Simulation summary

[r²SCAN50] gamma-germanium nitride: calculated Eg (direct) = 6.485 eV, 50th-percentile optical transition energy = 12.51 eV
[evGW@r²SCAN] BaCu₂TiS₄ (I222): calculated Eg (direct) = 2.401 eV
[RS-DDH] C₆H₇N₃O₃ (P2₁/c), biaxial ε∥ = +1.6%, (001) plane: calculated Eg (direct) = 5.854 eV
[r2SCAN] GaSc2N3 (Cmcm), +1.5% biaxial strain in the (100) plane: calculated Eg (direct) = 1.898 eV
[LAK] Al₄ZrGeSe₁₀ (Amm2): calculated Eg (direct) = 0.557 eV
[SCAN] ordered In₀.₂Ga₀.₂Al₀.₆P (R3m), biaxial ε∥ = +3.6%, (0001) plane: calculated Eg (direct) = 1.327 eV
[evGW@r²SCAN] barium hexafluorostannate (Fm3̄m), (111)-plane biaxial strain: +1.6%, cell clamped out of plane: calculated Eg (direct) = 11.79 eV
[r²SCAN50] In2GaSe2S (P3m1): calculated Eg (direct) = 3.576 eV
[HSE06] Pb6S5Se (C2/m), -1.6% uniaxial strain along [100]: calculated Eg (direct) = 0.847 eV, ΔE vs. the undeformed cell = 1.478 meV atom⁻¹, uniaxial stress (tension positive) = -1.046 GPa
[TASK] alpha-tin selenide (Pnma), -0.75% [001] uniaxial strain: calculated Eg (direct) = 1.793 eV [measured: unstrained SnSe (orthorhombic layered, Pnma): smallest direct gap 1.06 eV (single crystal, 300 K, spectroscopic ellipsometry)]
[OFR2] cadmium silicon phosphide chalcopyrite, biaxial ε∥ = +0.75%, (001) plane: calculated Eg (direct) = 1.348 eV [measured: unstrained CdSiP2 (I-42d): smallest direct gap 2.71 eV (300 K, reflectance spectra)]
[r²SCAN+D4] thiourea (CH₄N₂S) (Pnma), at p = 3 GPa: calculated Eg (direct) = 3.522 eV
[HISS] indium monoselenide (C2/m), -2% [100] uniaxial strain (remark: doubtful: the k-points may have missed a band edge, or a crossing of bands): calculated Eg (direct) = 2.459 eV [measured: unstrained InSe (hexagonal layered): smallest direct gap 1.4 eV]
[HSE06] ordered ZrSSe₀.₅Te₀.₅ (Cm): calculated Eg (direct) = 0.545 eV
[HSE06] ordered Zr₀.₇₅Ti₀.₂₅O₂ (P4̄3m): calculated Eg (direct) = 5.214 eV
[PBEsol] ordered Ga₂Sb₁.₅As₃.₅ (R3) (remark: doubtful: the gap is so narrow that the bands may be crossed or inverted): calculated Eg (direct) = 0.109 eV
[r²SCAN+rVV10] CH3BCl5NSi (P21/m): calculated Eg (direct) = 5.556 eV
[r²SCAN+D3(BJ)] selenium dioxide (P4₂/mbc), at p = 1.5 GPa: calculated Eg (direct) = 4.158 eV
[LDA] PbMg₂Se₂Te (Immm): calculated Eg (direct) = 1.393 eV
[GW (G₀W₀@HSE06)] urea (CH4N2O) (P-421m), at 4 GPa: calculated Eg (direct) = 8.476 eV [measured: CH4N2O (P-421m) at ambient pressure: optical gap 6.18 eV (optical data)]
[evGW0@r²SCAN] hafnium germanate (C2/m): calculated Eg (direct) = 6.432 eV, 50th-percentile optical transition energy = 12.35 eV
[LDA] Na₂FeC₅N₆H₄O₃ (Pnnm), biaxial ε∥ = -1%, (001) plane: calculated Eg (direct) = 2.298 eV [measured: unstrained Na2FeC5N6H4O3 (Pnnm): optical gap 2.5 eV (single crystal, along c, 100 K, polarized absorption)]
[PBEsol] PdPbF6 (R-3m): calculated Eg (direct) = 1.639 eV
[r2SCAN] lutetium(III) selenide (R3̄), lattice parameters set to Sc₂Se₃ values: calculated Eg (direct) = 2.090 eV
[HSE06] SiSn (F-43m): calculated Eg (direct) = 1.358 eV, 50th-percentile optical transition energy = 3.799 eV
[HSE06] Ga₄Al₃P₄As₃ (Imm2): calculated Eg (direct) = 1.834 eV, harmonic mean of the directional hole effective masses = 0.284 mₑ
[B3PW91] Cs₃RhF₆ (C2/m): calculated Eg (direct) = 4.815 eV
[GW (G₀W₀@HSE06)] tetragonal silver gallium sulfide, biaxial ε∥ = +0.8%, (100) plane: calculated Eg (direct) = 2.556 eV [measured: unstrained AgGaS2 (I-42d): band gap 2.73 eV]
[HSE06] Ga6BAs7 (R3m), on the lattice of Al6BAs7: calculated Eg (direct) = 0.636 eV
[HSE06] Ga₃B₂P₂Sb₃ (I4̄m2) (remark: doubtful): calculated Eg (direct) = 0.322 eV
[LDA] BiSF (P3m1): calculated Eg (direct) = 1.555 eV
[GW (G₀W₀@PBEsol)] wurtzite aluminum phosphide, biaxial ε∥ = -0.75%, (0001) plane: calculated Eg (direct) = 3.432 eV [measured: unstrained AlP (F-43m): smallest direct gap 3.6 eV (298 K)]